Calculated properties

With r²SCAN, we obtain for C14 LuMg₂ a net magnetization of 0.0 μB/atom.
Calculations on a (001) slab of Li₄Sc₅Po₆Te₄ (space group C2/m, #12) with r2SCAN+rVV10 yield an electron work function of 3.8 eV.
Calculations on a (112̄0) slab of alpha-Hf with r²SCAN yield a surface energy γ of 2.0 J/m^2.
Calculations on AcCo₂P₂ (space group I4/mmm, #139) with r²SCAN (remark: the magnetic order is undecided) yield a maximum atomic magnetic moment μ_max of 0.70 Bohr magnetons, a magnetisation μ_0M of 0.00 T, an abs(P(E_F)) of 0.0 % and an energy by which FM order is favored over the best competing order of -1 meV per magnetic atom.
Calculations on Zr₂SnC MAX phase with r²SCAN yield an atomic volume of 18 Å³/atom.
With HSE, we obtain for Zn₂Ga₂S₅ (space group C2, #5) a calculated smallest valence-to-conduction band separation at the same k-point of 3.38 eV.
With LDA (rigid bands), we obtain for a thin Cl–Ge₁Si₂Ge₂–H layer compressed by 1% and carrying 1.5×10¹³ excess electrons per square centimeter a gate bias voltage of -0.00279 V and a capacitive equivalent oxide thickness (CET) of 1.63 nm.
Calculations on BaInGeH (space group P3̄m1, #164) with r2SCAN+rVV10 yield a density ρ of 5.72 g/cm^3, a decomposition energy (negative if stable) of 6 meV atom⁻¹ and an atomization energy per atom of 3.40 eV atom⁻¹.
Calculations on M-type LuTaO₄ with r²SCAN (remark: without LO-TO splitting) yield a highest phonon wavenumber at q = 0 (without LO–TO splitting) of 824 cm-1.
Calculations on K4CdAs2 (space group R-3m) with r²SCAN yield a net magnetization of 0.0 μB/atom.
With PBEsol, we obtain for Si: silicon with 1 B and 1 C added, in charge state +1, structure 13d4e5 an energy change from the start of -1.94 eV.
With r2SCAN+rVV10, we obtain for orthorhombic KMgCl₃ a density ρ of 2.41 g/cm^3, a decomposition energy (negative if stable) of -24 meV atom⁻¹ and an atomization energy per atom of 3.63 eV atom⁻¹. When it is measured, the density is 2.34 g/cm³ (orthorhombic perovskite, single crystal, direct density measurement).
Calculations on MgGa₂S₄ (space group P3̄m1, #164) with HSE06+D3 yield a calculated smallest valence-to-conduction band separation at the same k-point of 2.42 eV, a density ρ of 3.46 g/cm^3 and a decomposition energy (negative if stable) of 6 meV atom⁻¹.
With GGA-PBEsol, we obtain for Sr2TiGeO6 (space group Fm-3m) a calculated smallest valence-to-conduction band separation at the same k-point of 2.83 eV.
With r2SCAN+rVV10, we obtain for a (010) slab of ordered W₀.₅Mo₀.₅O₃ (space group Pmn2₁, #31) a depth of the valence band maximum below the vacuum level in semilocal DFT of 8.52 eV and a semi-local DFT electron affinity (EA) of 6.79 eV.
Calculations on a (112̄0) slab of ThAuAl (space group P6̄2m, #189) with r2SCAN+rVV10 yield a surface energy γ of 1.5 J/m^2.
With r²SCAN, we obtain for CuCrS₂ (space group R3m, #160) a density ρ of 4.57 g/cm^3, a decomposition energy (negative if stable) of 10 meV atom⁻¹ and an atomization energy per atom of 4.09 eV atom⁻¹.
Calculations on a (103) slab of PdPt₅Sn₂ (space group I4mm, #107) with r²SCAN yield a surface energy γ of 1.4 J/m^2.
With GGA-PBEsol, we obtain for Rb₂Li₃InS₄ (space group P4₂22, #93) a net magnetization of 0.0 μB/atom.
With r²SCAN, we obtain for LaTh₂GaAs₂ (space group Imm2, #44) an atomic volume of 28 Å³/atom.
With r²SCAN, we obtain for IF₅ (space group Cm, #8) a highest hole effective mass in any crystal direction of 17.4 m_0, an energy separation between the highest and second-highest valence bands at the VBM k-point of 1.09 eV, a smallest vertical gap to the next band up among states near the conduction band edge of 0.69 eV and a smallest separation ΔE_min to the next band for near-edge hole states of 0.93 eV.
With r²SCAN, we obtain for USi₃ (space group Pm3̄m, #221) an atomic volume of 16 Å³/atom. When USi3 (Pm-3m) is measured, the volume is 16.44 Å³/atom (diffraction).
With r2SCAN+rVV10, we obtain for RbIF4 (space group I4/mcm) a calculated band gap of 3.5 eV.
With r²SCAN, we obtain for TiTa₄C₅ (space group I4/m, #87) an enthalpy of formation of -0.8 eV atom⁻¹.